Simulation summary

At the r²SCANh level, spinel Sn3N4 shows an elastic constant C33 of 298 GPa, an elastic constant C44 of 148 GPa and an elastic constant C66 of 148 GPa.
When CrF2 (P21/c) is measured, the formation enthalpy is -778 kJ/mol (298 K). According to r²SCAN+U, CrF2 (space group P2_1/c, monoclinic) has a formation energy of -2.69 eV/atom.
At the rVV10 level, orthorhombic InLaO3 (space group Pnma, orthorhombic) shows a formation energy of -2.69 eV/atom.
In the lab, InAgO2 (R-3m) shows a smallest direct gap of 3.0 eV (3-layer polytype, powder, diffuse reflectance). According to G0W0 from HSE06, delafossite InAgO2 (space group R-3m, rhombohedral) (structure relaxed at the r²SCAN level) has a calculated least direct gap of 3.21 eV.
According to MS2, Bi2Pb3S6 (space group Cmcm, orthorhombic) has a formation energy of -0.45 eV/atom.
In the lab, CdTbCsSe3 (Cmcm) shows a volume of 31.23 Å³/atom (153 K, diffraction). According to DFT (LDA), CdTbCsSe3 (space group Cmcm, orthorhombic) has a volume of 29.1 Å³/atom.
As measured, Rh2Gd (Fd-3m) has a net moment of 2.33 μB/atom (roughly, by magnetic measurements). According to vdW-DF-cx, cubic Laves phase Rh2Gd has a magnetic moment of 2.33 μB/atom.
When Rb2Cu2TiS4 (P42/mcm) is measured, the volume is 22.95 Å³/atom (153 K, diffraction). According to optB88-vdW, Rb2Cu2TiS4 (space group P42/mcm) has a volume of 23.0 Å³/atom.
At the r²SCAN0 level, cubic ScF3 shows a calculated band gap of 10.18 eV.
Experiment gives TlCl (Pm-3m) a C44 of 7.6 GPa (single crystal). According to r²SCAN0, CsCl-type TlCl has an elastic constant C33 of 47.5 GPa, an elastic constant C44 of 9.2 GPa and an elastic constant C66 of 9.2 GPa.
At the HSE06+D3 level, cubic Laves phase Fe2Gd shows a volume of 16.6 Å³/atom.
According to LAK, W2YbKO8 (space group C2/c, monoclinic) has a calculated band gap of 1.23 eV.
Experimentally, CdEr2S4 (Fd-3m) has a = 11.135 Å (spinel). According to r²SCAN+D4, CdEr2S4 spinel has a lattice constant a of 11.121 Å.
As measured, AgTlCs2Br6 (Fm-3m) has a band gap of 0.95 eV. According to DFT-HSE06, AgTlCs2Br6 (space group Fm-3m, cubic) has a calculated band gap of 0.14 eV.
At the r²SCAN0 level, Th2Se5 (space group Pbcn, orthorhombic) shows a formation energy of -1.91 eV/atom.
Experimentally, FeSe2 (Pnnm) has a Debye temperature of 366 K (calorimetric). According to revPBE+D3, marcasite-type FeSe2 has a longitudinal speed of sound of 6.06 km/s, a transverse speed of sound of 3.73 km/s and a Debye temperature of 485 K.
Measurements on Cr2HgSe4 (Fd-3m) find a saturation moment per atom of 0.806 μB (spinel). At the revTPSS level, Cr2HgSe4 (space group Fd-3m, cubic) shows a magnetic moment of 0.86 μB/atom.
At the BEEF-vdW level, half-Heusler PtYSb shows a formation energy of -1.17 eV/atom.
Measurements on MnP4 (P-1) find a volume of 14.61 Å³/atom (diffraction). According to HSEsol, 2-MnP4 has a volume of 13.9 Å³/atom.
At the B3LYP level, FeBaF4 (space group Cmc2_1, orthorhombic) shows a calculated band gap of 4.10 eV.
In experiments on KIO4 (I41/a), the refractive index is 1.6205 (tetragonal, at 589 nm). At the DFT-r2SCAN level, KIO4 (space group I4_1/a, tetragonal) (remark: of the electrons alone, at long wavelengths) shows a refractive index of 1.62 and a birefringence of 0.0311.
As measured, ZnF2 (P42/mnm) has a bulk modulus of 109.57 GPa (rutile, 298 K, isothermal, Hill average of single-crystal constants, ultrasonic pulse). At the PET-OMat, Reuss's bound at 300 K, on a structure that the potential relaxed and DFT didn't level, rutile ZnF2 (space group P42/mnm) shows a bulk modulus of 86 GPa.
According to SCAN, Dy2Ba3P4S16 (space group Pbcn, orthorhombic) has a formation energy of -1.39 eV/atom.
In experiments on CuPbAsS3 (Pmn21), the volume is 22.44 Å³/atom (diffraction). According to PBE0, seligmannite CuPbAsS3 has a volume of 23.5 Å³/atom.